Simulation summary

| Compound | Symmetry | System | Method | Remark | Result | measured |
|---|---|---|---|---|---|---|
| Cu3PtNi | Imm2 | - | r²SCAN | - | crystal density 12.19 g/cc; avg. NN distance r_NN 2.496 Å; unit-cell edge length a 2.626 Å; unit-cell edge length b 3.574 Å; unit-cell parameter c 12.90 Å; mean bond length between the Pt site and its 12 nearest neighbours 2.609 Å | - |
| USn3 | Pm-3m | - | GGA-PBEsol | not the ground state | crystal density 10.53 g/cc; avg. NN distance r_NN 3.212 Å; unit-cell edge length a 4.542 Å; mean bond length between the Sn site and its 12 nearest neighbours 3.212 Å | density = 10 g/cm³ (X-ray diffraction), a = 4.626 Å |
| Mo2V | I4/mmm | - | r²SCAN | - | crystal density 9.068 g/cc; avg. NN distance r_NN 2.674 Å; unit-cell edge length a 3.096 Å; unit-cell parameter c 9.282 Å; mean bond length between the Mo site and its 14 nearest neighbours 2.859 Å | - |
| Ge3S2Se2Te2 | P3m1 | - | r2SCAN+D3(BJ) | - | crystal density 5.554 g/cc; avg. NN distance r_NN 2.582 Å; unit-cell edge length a 3.521 Å; unit-cell parameter c 19.35 Å; mean bond length between the Ge site and its 6 nearest neighbours 2.643 Å | - |
| PbZnAg2Ba | Imm2 | - | r²SCAN | - | crystal density 8.057 g/cc; avg. NN distance r_NN 2.869 Å; unit-cell edge length a 4.694 Å; unit-cell edge length b 4.766 Å; unit-cell parameter c 11.53 Å; mean bond length between the Pb site and its 4 nearest neighbours 2.843 Å | - |
| RuNaO3 | R-3m | - | r²SCAN | - | crystal density 4.517 g/cc; avg. NN distance r_NN 2.038 Å; unit-cell edge length a 5.314 Å; unit-cell parameter c 15.52 Å; mean bond length between the Na site and its 9 nearest neighbours 2.682 Å | - |
| C2N2O3 | Pnma | - | r2SCAN+D3(BJ) | - | crystal density 1.720 g/cc; avg. NN distance r_NN 1.242 Å; unit-cell edge length a 7.187 Å; unit-cell edge length b 12.19 Å; unit-cell parameter c 4.409 Å; average distance from the O site to its first coordination shell 1.384 Å | - |
| NbTaHf | P3m1 | - | GGA-PBEsol | - | crystal density 13.37 g/cc; avg. NN distance r_NN 2.836 Å; unit-cell edge length a 4.693 Å; unit-cell parameter c 2.945 Å; mean bond length between the Hf site and its 14 nearest neighbours 3.079 Å | - |
| Ni5Pd3 | P4/mmm | - | GGA-PBEsol | - | crystal density 10.54 g/cc; avg. NN distance r_NN 2.505 Å; unit-cell edge length a 2.628 Å; unit-cell parameter c 13.98 Å; mean bond length between the Pd site and its 12 nearest neighbours 2.608 Å | - |
| TiNi3 | P21/m | - | r²SCAN | - | crystal density 8.093 g/cc; avg. NN distance r_NN 2.487 Å; unit-cell edge length a 4.436 Å; unit-cell edge length b 5.050 Å; unit-cell parameter c 8.349 Å; conventional unit-cell parameter β 100.6 degrees | - |
| ilmenite SnCdO3 | R-3 | - | GGA-PBEsol | - | crystal density 7.097 g/cc; avg. NN distance r_NN 2.095 Å; unit-cell edge length a 5.493 Å; unit-cell parameter c 14.99 Å; mean bond length between the Cd site and its 6 nearest neighbours 2.344 Å | a = 5.453, c = 14.96 Å; SnCdO3 (perovskite type, Pnma): density = 7.615 g/cm³ (X-ray cell volume) |
| CdCaC2O6 | R-3 | - | r²SCAN | - | crystal density 3.812 g/cc; avg. NN distance r_NN 1.495 Å; unit-cell edge length a 4.975 Å; unit-cell parameter c 16.62 Å; mean bond length between the Cd site and its 6 nearest neighbours 2.306 Å | - |
| Al10WTa | P312 | - | r²SCAN | - | crystal density 5.665 g/cc; avg. NN distance r_NN 2.753 Å; unit-cell edge length a 4.908 Å; unit-cell parameter c 8.918 Å; mean bond length between the Ta site and its 12 nearest neighbours 2.809 Å | - |
| TlFeRuTa | F-43m | - | r²SCAN | - | crystal density 14.59 g/cc; avg. NN distance r_NN 2.716 Å; unit-cell edge length a 6.272 Å; mean bond length between the Tl site and its 8 nearest neighbours 2.716 Å | - |
| Ti5S2Se4Te4 | P3m1 | - | rev-vdW-DF2 | - | crystal density 5.412 g/cc; avg. NN distance r_NN 2.591 Å; unit-cell edge length a 3.574 Å; unit-cell parameter c 31.34 Å; mean bond length between the Ti site and its 6 nearest neighbours 2.618 Å | - |
| AlGa3Co4 | R-3m | - | r²SCAN | - | crystal density 8.567 g/cc; avg. NN distance r_NN 2.447 Å; unit-cell edge length a 4.014 Å; unit-cell parameter c 19.66 Å; mean bond length between the Al site and its 8 nearest neighbours 2.460 Å | - |
| CsIBr | C2/m | ordering with C2/m symmetry, 50% of pairs unlike | HSE | - | crystal density 3.529 g/cc; avg. NN distance r_NN 3.177 Å | - |
| L12 Pt3Ti | - | -0.5% uniaxial deformation along [001] | r²SCAN | - | crystal density 17.47 g/cc; avg. NN distance r_NN 2.768 Å; shortest Ti–X distance (X in the first shell) 2.768 Å; maximum first-shell Ti–neighbour separation r_max 2.778 Å; average strain perpendicular to the loading direction 0.181 % | - |
| Rb3N | Pm-3m | - | GGA-PBEsol | - | crystal density 2.280 g/cc; avg. NN distance r_NN 2.909 Å; unit-cell edge length a 5.818 Å; mean bond length between the Rb site and its 2 nearest neighbours 2.909 Å | - |
| Cu2TiTe3 | P21/m | - | r2SCAN+D3(BJ) | - | crystal density 6.437 g/cc; avg. NN distance r_NN 2.589 Å; unit-cell edge length a 7.495 Å; unit-cell edge length b 3.846 Å; unit-cell parameter c 10.33 Å; conventional unit-cell parameter β 104.9 degrees | - |
| Pt2TiS3Se3 | Cm | - | rev-vdW-DF2 | - | crystal density 6.979 g/cc; avg. NN distance r_NN 2.432 Å; unit-cell edge length a 12.38 Å; unit-cell edge length b 3.595 Å; unit-cell parameter c 8.612 Å; conventional unit-cell parameter β 106.8 degrees | - |
| CoFe3TaZr | R3m | - | GGA-PBEsol | - | crystal density 10.67 g/cc; avg. NN distance r_NN 2.512 Å; unit-cell edge length a 4.743 Å; unit-cell parameter c 11.95 Å; mean bond length between the Ta site and its 16 nearest neighbours 2.838 Å | - |
| Au2NiPd3 | P4/mmm | collinear AFM, moments changing sign from one (100) plane to the next | GGA-PBEsol | - | crystal density 14.56 g/cc; avg. NN distance r_NN 2.671 Å | - |
| Ba3Ga4Pb2 | C2/m | - | r²SCAN | - | crystal density 6.389 g/cc; avg. NN distance r_NN 2.907 Å; unit-cell edge length a 13.15 Å; unit-cell edge length b 4.619 Å; unit-cell parameter c 9.496 Å; conventional unit-cell parameter β 94.99 degrees | - |